First-principles data

[DFT-LDA] Ga4Te2SeS (Pm, no. 6): atomic volume = 26 Å3/atom
[DFT (r2SCAN)] Ti3Pt4Bi4 (I-42m, no. 121): atomic volume = 23 Å3/atom
[DFT (PBEsol)] Ti5Sn (Cmmm, no. 65): atomic volume = 17 Å3/atom
[Stillinger-Weber (force field)] Zn8Se4TeS3 (R3m, no. 160): atomic volume = 22 Å3/atom
[DFT (r2SCAN)] Ca2Pd2Ag (Immm, no. 71): atomic volume = 22 Å3/atom
[rVV10] TaWS3Se (Cm): atomic volume = 20 Å3/atom
[MS-B86bl] rock-salt gallium arsenide (Fm-3m, no. 225): atomic volume = 19 Å3/atom; vs experimental value: GaAs (F-43m): volume = 22.59 Å³/atom (diffraction)
[r2SCAN+rVV10] K2AgCoH6 (P-3m1, no. 164): atomic volume = 13 Å3/atom
[DFT (PBEsol)] CsAu2P (Cmcm, no. 63): atomic volume = 31 Å3/atom
[vdW-DF2] ZrSnSe4 (P2/c): atomic volume = 30 Å3/atom
[DFT (r2SCAN)] Sc4TlIn3Se8 (R-3m, no. 166): atomic volume = 26 Å3/atom
[vdW-DF3-opt1] Nb2WSiGe (Pmc21, no. 26): atomic volume = 16 Å3/atom
[DFT (PBEsol)] HfZrSiGeO8 (I-4m2): atomic volume = 11 Å3/atom
[HISS] ZnSbTe2Cl (C2/m, no. 12): atomic volume = 29 Å3/atom
[DFT (PBEsol)] Ta4VMo (I4/mmm): atomic volume = 16 Å3/atom
[PET-OMat-S (machine-learned potential)] NbMo6 (R-3, no. 148): atomic volume = 16 Å3/atom
[DFT (PBEsol)] Ag4Ga3 (Fmm2, no. 42): atomic volume = 17 Å3/atom
[r2SCAN-L] cubic SRO: atomic volume = 12 Å3/atom; vs experimental value: SrRuO3 (Pnma): volume = 12.08 Å³/atom (diffraction)
[DFT (r2SCAN)] Mo2Rh12SnGe (I4/mmm, no. 139): atomic volume = 14 Å3/atom
[EAM (force field)] Pd5Au (Cmmm, no. 65): atomic volume = 15 Å3/atom
[DFT (r2SCAN)] Nb2Mo3Si10 (Fmmm, no. 69): atomic volume = 14 Å3/atom
[DFT (r2SCAN)] Al4PAsSb2 (Cm, no. 8): atomic volume = 25 Å3/atom
[PET-OMAD-S (machine-learned potential)] HfZrSe2H4 (Pm, no. 6): atomic volume = 12 Å3/atom
[hybrid DFT (HSE06)] TiTaNi2Al4 (Pmm2, no. 25): atomic volume = 14 Å3/atom